First-principles data

Compound	Symmetry	System	Functional	Result	experimental value
CuP2	P21/c	-	DFT (r2SCAN)	lattice constant a 5.765 Å; lattice constant b 4.789 Å; lattice constant c 7.497 Å	a = 5.8, b = 4.806, c = 7.526 Å (X-ray diffraction, on the paper's own axes)
2H-MoSe₂	-	with +3.6% equibiaxial strain applied parallel to (0001)	rev-vdW-DF2	lattice constant a 3.396 Å; lattice constant c 12.84 Å	unstrained MoSe2 (drysdallite, P63/mmc): a = 3.287, c = 12.929 Å
TaSiC₂	R3m, no. 160	-	DFT-PBEsol	lattice constant a 3.188 Å; lattice constant c 16.56 Å; density 7.966 g/cm³; mean distance to the nearest neighbour 1.955 Å; shortest distance between two atoms 1.916 Å	-
Ge3Si3P4As2	-	S substituting for As (next to 2 Ge and 1 Si) in a sheet, 1 in 6	DFT-PBEsol	lattice constant a 3.645 Å; lattice constant b 20.73 Å; height between the outermost atoms 5.086 Å; mean distance from the doped site to its 3 nearest neighbours 2.329 Å; change in area per atom -0.040 %	-
HfGeN2O	Cc	-	DFT-PBE	lattice constant a 10.27 Å; lattice constant b 6.230 Å; lattice constant c 5.461 Å; density 5.610 g/cm³; mean distance to the nearest neighbour 1.841 Å; β of the conventional cell 90.34 °	-
TaNbN₂	Pmm2, no. 25	-1% in-plane biaxial strain, (010)-oriented (hexagonal parent {11-20})	DFT-PBE	lattice constant a 2.862 Å; lattice constant b 2.974 Å; lattice constant c 5.069 Å	-
Si₅Ge₃Sn₂	R3m, no. 160	substitutional Sb impurity at the Sn site (next to 4 Si), doped with 16.7% antimony	DFT (r2SCAN)	lattice constant a 4.053 Å; lattice constant c 49.84 Å; mean distance from the doped site to its 4 nearest neighbours 2.582 Å; change in volume per atom -0.084 %	-
Mn3CuAs2	P4mm	-	DFT-PBEsol	lattice constant a 3.659 Å; lattice constant c 5.950 Å	-
Sc₂InGaO₆	R3, no. 146	substitutional Zn impurity at the Ga site, substituted fraction x = 1/4	DFT-PBEsol	lattice constant a 5.272 Å; lattice constant c 14.21 Å; mean distance from the doped site to its 6 nearest neighbours 2.089 Å; change in volume per atom 0.587 %	-
LaY	R3̄m, no. 166	-	DFT-PBE	lattice constant a 3.679 Å; lattice constant c 17.66 Å; density 5.482 g/cm³; mean distance to the nearest neighbour 3.630 Å; shortest distance between two atoms 3.630 Å	-
Bi₂Sb₂STe₅	P1, no. 1	-	DFT-PBEsol	lattice constant a 4.256 Å; lattice constant b 7.354 Å; lattice constant c 10.32 Å	-
Mn2CdSi	P4/mmm	In substituting for Si, 25% In	DFT-PBEsol	lattice constant a 2.820 Å; lattice constant c 7.081 Å; mean distance from the doped site to its 12 nearest neighbours 2.686 Å; change in volume per atom 5.223 %	-
La₃ScGe₃	P6̄m2, no. 187	-	DFT-PBE	lattice constant a 4.681 Å; lattice constant c 10.65 Å	-
Ag₃Cu₂In	P6̄m2, no. 187	substitutional Au impurity at the Ag site (next to 12 Ag), substituted fraction x = 1/12	DFT (r2SCAN)	lattice constant a 2.935 Å; lattice constant c 13.25 Å; mean distance from the doped site to its 12 nearest neighbours 2.918 Å; change in volume per atom 0.041 %	-
Cd₆S₅Se	Cm, no. 8	substitutional In impurity at the Cd site (site 1 of 6), substituted fraction x = 1/18	DFT (r2SCAN)	lattice constant a 15.56 Å; lattice constant b 4.202 Å; lattice constant c 10.01 Å; mean distance from the doped site to its 4 nearest neighbours 2.603 Å; change in volume per atom 0.979 %	-
TiVO₄	Pc, no. 7	-	DFT-PBE	lattice constant a 5.493 Å; lattice constant b 4.607 Å; lattice constant c 5.454 Å; density 4.323 g/cm³; mean distance to the nearest neighbour 1.845 Å; β of the conventional cell 115.0 °	-
Ga₅AlAs₆	P3m1, no. 156	substitutional Fe impurity at the Ga site (site 3 of 5), substituted fraction x = 1/15	DFT-PBEsol	lattice constant a 3.998 Å; lattice constant c 19.84 Å; mean distance from the doped site to its 4 nearest neighbours 2.375 Å; change in volume per atom -0.516 %	-
InNbSe₂Te₂	P2/m, no. 10	-	PBE+D3(BJ)	lattice constant a 6.107 Å; lattice constant b 3.675 Å; lattice constant c 6.979 Å; β of the conventional cell 92.49 °	-
C49-TiSi₂	-	substitutional Ga impurity at the Si site (12-fold site), doped with 5% gallium	DFT-PBEsol	lattice constant a 3.524 Å; lattice constant b 13.36 Å; lattice constant c 3.565 Å; mean distance from the doped site to its 12 nearest neighbours 2.758 Å; change in volume per atom 0.552 %	-
Pt₅SbSi	P4/mmm, no. 123	-	DFT (LDA)	lattice constant a 3.930 Å; lattice constant c 7.128 Å	-
HgZnSTe	Pmm2, no. 25	-	DFT-PBE	lattice constant a 4.227 Å; lattice constant b 4.329 Å; lattice constant c 6.114 Å	-
MgCdSe2	I-42d	Bi substituting for Se, 1 in 16	DFT-PBEsol	lattice constant a 6.010 Å; lattice constant c 12.25 Å; mean distance from the doped site to its 4 nearest neighbours 2.827 Å; change in volume per atom 1.802 %	-
TaWN2	Imm2	-	DFT-PBE	lattice constant a 2.924 Å; lattice constant b 5.777 Å; lattice constant c 5.041 Å	-
Si₉Ge₃N₁₆	P1, no. 1	substitutional C impurity at the N site (site 3 of 16), substituted fraction x = 1/16	DFT (LDA)	lattice constant a 5.727 Å; lattice constant b 7.841 Å; lattice constant c 7.928 Å; mean distance from the doped site to its 3 nearest neighbours 1.820 Å; change in volume per atom 1.499 %	-